Simulation summary

DFT-LDA predicts that the iron aluminum silicide FeAlSi2 (Cmcm, #63) (+3% strain applied along the [001] axis) has a computed band gap of 0.00 eV. DFT-LDA gives C24H12 (P21/c) a computed band gap of 2.35 eV. Experiment gives C24H12 (P21/c) an optical gap of 2.8 eV (film, 100 nm, electron energy-loss spectroscopy). r²SCAN+rVV10 gives intermetallic Ni6Al5Ga (Cmmm, #65) a computed band gap of 0.00 eV. DFT (PBEsol) predicts that the niobium carbide Nb2C3 (Cmcm, #63) (cell parameters taken from Nb2B3) has a computed band gap of 0.00 eV. DFT-LDA predicts that vanadyl dichloride (C2/m, #12) has a computed band gap of 0.00 eV. PBEsol+DMFT predicts that the titanium niobium silicide TiNb2Si2 (P4/mbm, #127) has a computed band gap of 0.00 eV. PBEsol+DMFT gives the iron silicide Fe6Si (R-3m, #166) (pressure: 5 GPa) a computed band gap of 0.00 eV. GAM gives C12H16Cl2AuN4O2 (P-1) (-0.8% biaxial strain in the (001) plane) a computed band gap of 0.00 eV.